DFT results

DD-RSH-CAM run on chalcopyrite cadmium silicon arsenide [No. 122], W_Cd, 1 in 8 (remark: doubtful) finished: theoretical widest gap near the Fermi level = 0.742 eV; vs observed: undoped CdSiAs2 (chalcopyrite, I-42d): band gap 1.55 eV (298 K, direct)
PET-OMat-S (machine-learned potential) run on Co₆Ge₂Si [No. 189] finished: formation energy = -0.2 eV per atom
PBEsol run on Zr4PtAg [P4/mmm], neutral Zr-on-Ag antisite, 24-atom cell, from the pure elements finished: formation energy = 0.7 eV
r2SCAN run on Ir₂RhCo₃ [No. 156] finished: lowest optical phonon at the zone centre (negative if imaginary) = 72.33 cm⁻¹
r2SCAN run on K₂BC₃N₃ [No. 43], O_N (5-fold site), 1 in 12 finished: net spin moment of the cell = 1 μB, largest spin moment on one atom = 0.218 μB
r²SCAN+D3(BJ) run on perovskite LaZrNO₂, Nᵢ[0], 40-atom cell, from the pure elements finished: formation energy = 1.3 eV
LDA run on Pb₃SeTe₂ [No. 59], (100) facet, 4.5 Å film (remark: doubtful: it includes the strain energy of another functional's geometry) finished: surface energy = 0.4 J/m²
PBEsol run on K₃PtH₅ [No. 127], In_Pt, 1 in 4 finished: mean distance from the doped site to its 4 nearest neighbours = 1.767 Å, change in volume per atom = 6.758 %
LAK run on bismuth selenoiodide [No. 11], atomically thin sheet, 3 layers finished: electron affinity = 4.4 eV; vs observed: BiSeI (Pnma): electron affinity 4.1 eV (film, UPS ionisation energy minus the measured optical gap)
r²SCAN+D3(BJ)-ATM run on Cu₂B₂S₃Se [No. 5], Pd_Cu, 1 in 8 finished: net spin moment of the cell = 1 μB, largest spin moment on one atom = 0.411 μB
r2SCAN run on Co₂Ag₃Cu [No. 156], (11-20) facet, 5.4 Å film finished: magnetic moment = 0.6 μB per atom
HSE06 run on Pt2PdIn4 [R-3m], (10-11) surface, 10.8 Å film finished: work function = 4.0 eV
HSE06 run on HfZrTi₂Se₈, atomically thin sheet finished: theoretical widest gap near the Fermi level = 0.654 eV, theoretical gap between filled and empty levels = 0.654 eV
HSE06 run on BeCdSe₂ [No. 33], (010) facet, 11.9 Å film finished: theoretical band gap = 3.2 eV
SG4 run on MgLa2NbO6 [R-3], (11-20) surface, 11.4 Å film (remark: doubtful: it includes the strain energy of another functional's geometry) finished: surface energy = 0.9 J/m²
HSE06 run on NbCoGe [No. 216], (110) facet, 14.0 Å film finished: electron affinity = 4.0 eV
HSE06 run on MoSeTe [P63mc], sheet, 1 layer finished: theoretical smallest direct gap = 1.782 eV, hole mass (harmonic mean over directions) = 0.698 m_e
SCAN0 run on TiGeO₄ [No. 13] finished: theoretical widest gap near the Fermi level = 5.019 eV, theoretical gap between filled and empty levels = 5.019 eV
TM run on rubidium tetrachlorochromate(II) [No. 139], (100) facet, 9.9 Å film (remark: doubtful: it includes the strain energy of another functional's geometry) finished: surface energy = 0.2 J/m²
r2SCAN run on BaSrGe₃ [No. 63] finished: volume = 29 Å³ per atom
PBEsol run on ZnGa4Al5 [P2/m], (110) surface, 4.1 Å film (remark: doubtful) finished: work function = 4.2 eV
PBEsol run on Ni₄Zn [No. 166] finished: density of states within about 0.2 eV of the Fermi level = 1.368 states/eV per atom, spin polarisation near the Fermi level = -63.62 %, largest spin moment on one atom = 0.627 μB
r2SCAN run on Sc₅SbSe₅ [No. 12], (100) facet, 17.3 Å film finished: mean distance to the nearest neighbour = 2.662 Å, distance between the film's outermost nuclei = 16.02 Å, shortest distance between two atoms = 2.552 Å
HSE06 run on Ru₃Pt [No. 194], Cu_Ru, 1 in 18 finished: density of states within about 0.4 eV of the Fermi level = 0.772 states/eV per atom